Calculated properties

## YZnSn (space group P63/mmc)
HSE06, intrinsic part, bands filled at 300 K results
spin Hall conductivity (HSE06): -81 ħ/e S/cm
unconventional spin Hall conductivity (HSE06, spin polarisation along the spin flow): 41 ħ/e S/cm

## triclinic Sn3WO6 (space group P-1, #2), without spin polarization
r2SCAN meta-GGA results
crystal density: 6.25 g/cm³
atomization energy per atom: 5.13 eV per atom

## rhombohedral NaVO2 (space group R-3m, #166)
r2SCAN+U results
max. atomic moment: 1.52 μB
net magnetization: 0.00 T
energy of the lowest non-ferromagnetic order relative to the ferromagnetic state: -45 meV per magnetic atom
measured: NaVO2 (C2/m): ordered moment 0.98 μB (powder, for V)

## triclinic Ta2Sb4O11 (space group P-1, #2)
r2SCAN meta-GGA results
calculated band gap Eg: 3.13 eV

## Th2In (space group I4/mcm), (001) surface
r2SCAN meta-GGA results
workfunction: 3.85 eV

## monoclinic Zn2Si2SbP3 (space group C2, #5)
r2SCAN meta-GGA results
lattice thermal conductivity κa at 300 K from r2SCAN BTE calculations: 19.50 W/m·K
lattice thermal conductivity along the b axis at 300 K (BTE, r2SCAN): 16.58 W/m·K
c-axis lattice thermal conductivity at 300 K from the Boltzmann transport equation with r2SCAN: 19.88 W/m·K
r2SCAN BTE mean free path Λ50 at 50% thermal conductivity accumulation at 300 K: 395.2 nm
isotopically pure average lattice thermal conductivity at 300 K (r2SCAN, BTE): 19.43 W/m·K
fractional four-phonon contribution to the inverse lifetime of heat-carrying phonons at 300 K from Boltzmann transport theory at the r2SCAN level: 6.1 %

## Rb2LiNbS4 (space group Fddd)
HSE06 hybrid DFT results
calculated minimum vertical gap between the valence and conduction bands: 3.28 eV

## rhombohedral BaPb(BO3)2 (space group R-3, #148)
r2SCANh results
volume: 13.6 Å^3/atom

## monoclinic zirconium tungstate (space group C2/m, #12)
r2SCAN+rVV10 results
lattice thermal conductivity κa at 300 K from r2SCAN BTE calculations: 4.08 W/m·K
lattice thermal conductivity along the b axis at 300 K (BTE, r2SCAN): 4.23 W/m·K
c-axis lattice thermal conductivity at 300 K from the Boltzmann transport equation with r2SCAN: 2.03 W/m·K
r2SCAN BTE mean free path Λ50 at 50% thermal conductivity accumulation at 300 K: 16.5 nm
isotopically pure average lattice thermal conductivity at 300 K (r2SCAN, BTE): 3.49 W/m·K
fractional four-phonon contribution to the inverse lifetime of heat-carrying phonons at 300 K from Boltzmann transport theory at the r2SCAN level: 13.7 %
measured: ZrW2O8 (P213): thermal conductivity 0.8 W/(m K) (298 K)

## BaCu2As2 (space group I4/mmm)
r2SCAN meta-GGA results
room-temperature resistivity: 50.1 μΩ cm

## BaZrN2 (space group P4/nmm)
Boltzmann equation in the hybrid HSE06 results
proportion of lattice thermal conductivity due to interband phonon tunnelling at 300 K (Boltzmann transport, HSE06): 3.64 %
κph anisotropy ratio (max/min, 300 K, HSE06-BTE): 1.94
HSE06-BTE phonon thermal conductivity at 300 K, minimised over all directions: 2.92 W/m·K
mean ratio of phonon linewidth to phonon frequency at 300 K from the Boltzmann equation with HSE06 force constants: 2.21 %
HSE06 lattice thermal conductivity κ_lat at 300 K, averaged over x, y and z: 4.75 W/m·K

## trigonal BaBAsO5 (space group P3121, #152)
perturbation theory (r2SCAN) results
optical dielectric constant (AMSET input): 2.9